DFT results

- Cs2RbKCl3F [Pm]: HSE06 hybrid DFT calculated band gap 6.18 eV
- cubic Pt$_7$Ni [Fm$\bar{3}$m, #225]: HSE06 hybrid DFT DOS near E$_F$ (about ±0.2 eV) 0.736 states/eV per atom, spin polarization ratio near the Fermi energy -50.66 %, largest atomic spin magnetic moment 1.294 μ_B
- orthorhombic Ti$_2$NiB$_2$ [Cmmm, #65]: HSE06 hybrid DFT minimum optical phonon frequency ω$_{min}$ at the Γ point (imaginary modes negative) 201.5 cm-1
- tetragonal bismuth oxytelluride (Bi$_2$O$_2$Te) [I4/mmm, #139], (110) in-plane biaxial strain of +1.6%: r2SCAN meta-GGA unit cell dimension a 4.002 Å, unit-cell edge length c 13.00 Å, density 9.217 g/cm³, mean distance to the closest neighbouring atom 2.569 Å, shortest bond length from O to its first coordination sphere 2.349 Å, longest O–neighbour distance in the first coordination sphere 2.349 Å; vs measured: unstrained Bi2O2Te (tetragonal layered, I4/mmm): a = 3.98, c = 12.7 Å
- Mg2CuGa3 [Pmm2]: WC (remark: doubtful: it includes the strain energy of another functional's geometry) heat of formation -0.14 eV per atom
- orthorhombic Li$_4$CuNI$_2$ [Immm, #71]: r2SCAN meta-GGA (remark: doubtful) hole effective mass (harmonic mean over directions) 1.228 m_0
- orthorhombic MoCoRh$_5$In [Pmmm, #47]: HSEsol DOS near E$_F$ (about ±0.2 eV) 0.462 states/eV per atom, spin polarization ratio near the Fermi energy 12.07 %, largest atomic spin magnetic moment 2.248 μ_B
- monoclinic NiAg$_3$In$_2$ [P2/m, #10]: SOGGA11 DOS near E$_F$ (about ±0.2 eV) 0.402 states/eV per atom